CsCl-type NiHf / MACE-MPA-0 (machine-learned potential) / longitudinal sound speed in the polycrystalline material: 4.010 km/s / isotropic aggregate VS: 1.859 km/s / elastic Debye temperature θD: 246.3 K
anti-CdCl2-type caesium oxide / DFT-r2SCAN / average volume per atom: 34 Å3/atom; vs expt.: volume 33.10 Å³/atom (diffraction)
Hf₃Ge₂ (No. 127), (001) in-plane biaxial strain of -3.6%, no out-of-plane cell relaxation / PET-OMAD-S (machine-learned potential) / E(ε) − E(0): 48.65 meV per atom / average in-plane stress (tensile positive): -12.96 GPa
ordered Sn₀.₆Si₀.₁Ge₀.₃ (No. 44) / HSE12 / near-Fermi-level density of states (DOS, window half-width ≈ 0.2 eV): 0.020 states/eV per atom
Ti8AgPdZn2 (I4/mmm), -1% uniaxial strain along [001] / PET-MAD-S 1.6 (machine-learned potential) (remark: doubtful: it relaxed to a cell whose proportions differ from the given one's by over 8%) / E(ε) − E(0): 0.121 meV per atom / uniaxial normal stress (compression negative): -0.316 GPa
cubic perovskite potassium trifluorozincate, -1.2% (110) biaxial strain / DFT-PBEsol / lowest optical phonon frequency at Γ (imaginary shown as negative): 115.7 1/cm / direction-averaged optical dielectric constant: 2.408 / orientationally averaged refractive index in the long-wavelength limit: 1.552; vs expt.: unstrained KZnF3 (Pm-3m): electronic permittivity 2.17 (single crystal, infrared reflectivity at room temperature), refractive index 1.53 (at 589 nm)
Mn₂Co₄Pd (No. 160) / MACE-MPA-0 (machine-learned potential) / formation energy: 0.1 eV atom⁻¹
Co₂NiCu₃Sn₂ (No. 6) / DFT-r2SCAN / near-Fermi-level density of states (DOS, window half-width ≈ 0.2 eV): 0.543 states/eV per atom / DOS spin polarization near EF: -29.49 % / largest local magnetic moment (spin contribution): 1.599 Bohr magnetons
ScSiTe₃ (No. 148) / r²SCAN+D3(BJ) / average volume per atom: 30 Å3/atom
BaSc₄O₇ (No. 59) / DFT-r2SCAN (remark: doubtful) / harmonic mean of the directional hole effective masses: 3.231 mₑ
ordered GaSe₀.₅S₀.₅ (No. 160), +2% (0001) biaxial strain / rev-vdW-DF2 / calculated band gap: 0.6 eV
Hf₃Nb (No. 63) / DFT-PBEsol / calculated band gap: 0.0 eV; vs expt.: Hf0.75Nb0.25 (alloy): band gap 0 eV (a metal, no gap)
Rb₂K₂AgAuP₂ (No. 6), -1.5% (010) biaxial strain / DFT-HSE06 / calculated Eg^dir: 1.693 eV / E(ε) − E(0): 1.991 meV per atom / average in-plane stress (tensile positive): -0.698 GPa
CaRhFeAsP (No. 44) / PBEsol+DMFT / largest long-lived d-shell local moment in the paramagnetic state: 0.352 Bohr magnetons / largest unscreened (instantaneous) d-shell local moment: 1.773 Bohr magnetons / quasiparticle mass enhancement factor m*/mb: 1.291
Y₄FeRuCo₂ (No. 6) / MGGAC / net magnetic moment μ: 0.4 μB/atom
Cr2GeN (P63/mmc) / DFT-PBEsol / average volume per atom: 11 Å3/atom